Simulation summary

Crystal & Symmetry & experiment & Theory & Volume per atom [A^3/atom] \\
\hline
trigonal AlFeYSi2 & No. 156 & - & r²SCAN & 19.1 \\
Ni4PdPt & Amm2 & - & r²SCAN & 12.2 \\
orthorhombic V12GaO30 & No. 25 & - & r²SCAN & 12.8 \\
orthorhombic MnHoPS & No. 62 & - & r²SCAN+rVV10 & 21.7 \\
Mn8Si & R-3 & - & r²SCAN & 14.2 \\
cubic Ru2Ca & No. 227 & - & r²SCAN & 17.9 \\
tetragonal Ni4LuCs5O10 & No. 82 & - & r²SCAN & 18.8 \\
rhombohedral Ni2GeTe5 & No. 166 & - & r²SCAN+rVV10 & 23.8 \\
triclinic Sn3Se7 & No. 2 & - & r²SCAN+rVV10 & 26.9 \\
monoclinic SnSiS3 & No. 12 & - & rev-vdW-DF2 & 23.9 \\
hexagonal Sn2Zn5Pt3 & No. 194 & - & r²SCAN & 16.9 \\
tetragonal CdTh5As4 & No. 87 & - & r²SCAN+rVV10 & 27.7 \\
La2CuO4 & Cmce & volume 13.58 Å³/atom (diffraction) & r²SCAN+U & 13.7 \\
trigonal CoGeMoSe6 & No. 156 & - & r²SCAN+rVV10 & 20.3 \\
monoclinic AlIrFe & No. 12 & - & r²SCAN+rVV10 & 13.1 \\
rhombohedral Fe6Ni3TeO15 & No. 146 & - & r²SCAN+U & 10.3 \\
TiTaO3F3 & R3 & - & r²SCAN & 14.2 \\
tetragonal Bi3Cu3Ni2 & No. 123 & - & r²SCAN+rVV10 & 18.9 \\
Ba3Zn2O5 & C2/c & - & r²SCAN & 17.7 \\
monoclinic GeSbAsSe5 & No. 12 & - & r²SCAN+rVV10 & 27.0 \\
TaCo2As3 & Pmn21 & - & r²SCAN+rVV10 & 14.5 \\
SbPS4 & P-1 & - & r²SCAN+rVV10 & 24.0 \\
orthorhombic ScAg3GeO5 & No. 36 & - & r²SCAN & 13.1 \\
monoclinic IrNiMoSi2 & No. 11 & - & r²SCAN & 13.2 \\
TaAu2 & I4/mmm & - & r²SCAN & 17.6 \\
orthorhombic cobalt ditelluride & No. 61 & CoTe2 (Pnnm): volume 21.60 Å³/atom (diffraction) & r²SCAN+rVV10 & 21.7 \\
tetragonal TaOsMg2K4O6F6 & No. 129 & - & r²SCAN+rVV10 & 12.3 \\
tetragonal AuV & No. 123 & - & r²SCAN & 16.0 \\
orthorhombic TaRuAgO5 & No. 74 & - & r²SCAN & 12.1 \\
orthorhombic Ni4Si3 & No. 63 & - & r²SCAN & 11.9 \\
orthorhombic Nb2Ag2S5 & No. 62 & - & r²SCAN & 19.0 \\
orthorhombic ruthenium trioxide & No. 18 & - & r²SCAN+rVV10 & 12.1 \\